Simulation summary

DFT (PBEsol) run on zinc-blende BP, (110) surface plane, 20.9 Å thin film finished: VBM depth below vacuum = 5.49 eV
revPBE run on LiOH, atomically thin sheet finished: VBM depth below vacuum = 5.03 eV
DFT (PBE) run on Ba3In2O6 in I4/mmm, (101) surface, 12.3 Å film finished: VBM depth below vacuum = 4.15 eV
BLYP run on Na2MnCl4 in Pbam, (010) surface, 17.6 Å film finished: VBM depth below vacuum = 4.79 eV
HSE06@PBE run on GaAl4As5 in Imm2, (100) surface, 4.1 Å film finished: VBM depth below vacuum = 5.99 eV
HSE06@PBE run on CdAs2O6 in P-31m, (11-20) surface plane, 9.8 Å thin film finished: VBM depth below vacuum = 8.90 eV
DFT (PBE) run on wurtzite GaP, (10-10) surface plane, 6.6 Å thin film finished: VBM depth below vacuum = 5.41 eV; vs measured: GaP (F-43m): ionisation energy 6 eV (approximate)
DFT (PBEsol) run on ordered Ge0.5Si0.5O2 in Pmn21, (100) surface plane, 7.0 Å thin film finished: VBM depth below vacuum = 6.94 eV
PBE0@PBE run on InGaSe2 in P3m1, sheet, 2 layers (remark: doubtful) finished: VBM depth below vacuum = 6.49 eV
DFT (PBEsol) run on rock-salt MgSe, (110) surface plane, 5.8 Å thin film finished: VBM depth below vacuum = 4.56 eV
HSE06@PBE run on monoclinic Li2ZrO3 in C2/c, (010) surface, 13.6 Å film finished: VBM depth below vacuum = 6.64 eV
HSE06@PBE run on β-GaS in P63/mmc, sheet, 2 layers finished: VBM depth below vacuum = 6.45 eV; vs measured: GaS (P63/mmc): ionisation energy 6.5 eV
HSE06@PBE run on Ta2O5 in Cmmm, (010) surface plane, 6.5 Å thin film finished: VBM depth below vacuum = 6.83 eV
DFT (LDA) run on 3C-SiC, (110) surface plane, H-terminated 7.8 Å slab finished: VBM depth below vacuum = 5.26 eV
DFT (r2SCAN) run on Al2PSb in R3m, (11-20) surface, 16.6 Å film finished: VBM depth below vacuum = 4.96 eV
DFT (PBEsol) run on InTe, atomically thin sheet finished: VBM depth below vacuum = 5.21 eV
HSE06@PBE run on ZrHf3SSe7 in Cm, atomically thin sheet, layer count 1 finished: VBM depth below vacuum = 6.00 eV
HSE06@PBE run on ordered Ba0.5Sr0.5F2 in R-3m, (11-20) surface plane, 6.4 Å thin film finished: VBM depth below vacuum = 7.97 eV
r2SCAN+rVV10 run on ordered Ga0.5Al0.5N in R3m, (11-20) surface plane, 9.4 Å thin film finished: VBM depth below vacuum = 5.95 eV
r2SCAN+D3(BJ) run on MoTeSe in C2/m, atomically thin sheet, layer count 2 finished: VBM depth below vacuum = 5.07 eV
DFT (PBEsol) run on AlSc2N3 in P-3m1, (10-10) surface plane, 10.8 Å thin film finished: VBM depth below vacuum = 4.00 eV
HSE06@PBE run on BiSb3Se3Te3 in Pm, atomically thin sheet, layer count 1 (remark: doubtful) finished: VBM depth below vacuum = 5.07 eV
DFT (LDA) run on PbBr2 in Pnma, atomically thin sheet, layer count 1 finished: VBM depth below vacuum = 7.21 eV
RPBE run on WS2 in P63/mmc, atomically thin sheet, layer count 2 finished: VBM depth below vacuum = 5.05 eV; vs measured: WS2 (R3m): ionisation energy 5.74 eV (film, 1 layer)